DFT results

1. Mo4Se3Te5 in Pm, (001) biaxial strain, ε = -3%: rev-vdW-DF2 volume 22.4 Å³ per atom
2. manganese antimonide (Mn2Sb) in P4/nmm, ferromagnetic configuration: WC magnetic moment 1.64 μB per atom; vs observed: Mn2Sb (Cu2Sb (C38) type, P4/nmm): saturation moment per atom 0.624 μB (extrapolated to 0 K, magnetization)
3. Y-Co-Al compound Y2CoAl8 in P4/mmm: SevenNet-0 (machine-learned potential) elastic constant C44 31.36 GPa, Poisson's ratio (Hill average) 0.319, longitudinal speed of sound in a polycrystal 5.673 km/s, transverse speed of sound in a polycrystal 2.927 km/s, elastic Debye temperature 372.3 K
4. Zn2GeP2I2 in C2: PBE formation energy -0.15 eV per atom
5. hafnium tantalum carbide (HfTa3C4) in Pmmm: PBE volume 11.5 Å³ per atom
6. HfZrO4 in P-4m2, -1.5% biaxial strain in the (001) plane: LDA lowest optical phonon at the zone centre (negative if imaginary) 129.8 cm⁻¹
7. manganese sulfide (MnS) in P63/mmc, external pressure of 2 GPa: PBEsol magnetic moment 0.98 μB per atom
8. AlB5P6 in Amm2: PET-MAD-S 1.6 (machine-learned potential) (remark: doubtful: it includes the strain energy of another functional's geometry) formation energy 0.06 eV per atom
9. AgSrOF in P4/nmm: PBE volume 16.0 Å³ per atom
10. sodium scandium bismuth antimonide (NaScBi2Sb2) in Pm: r²SCAN (remark: doubtful) density of states at the Fermi level 0.429 states/eV per atom
11. Pb4S3Se in R-3m, uniaxial strain ε = -0.8% along [0001]: PET-MAD-S 1.6 (machine-learned potential) lowest optical phonon at the zone centre (negative if imaginary) 34.26 cm⁻¹
12. alpha-HfNBr, external pressure of 6 GPa: optB88-vdW volume 19.0 Å³ per atom; vs observed: HfNBr (Pmmn) at ambient pressure: volume 21.12 Å³/atom (diffraction)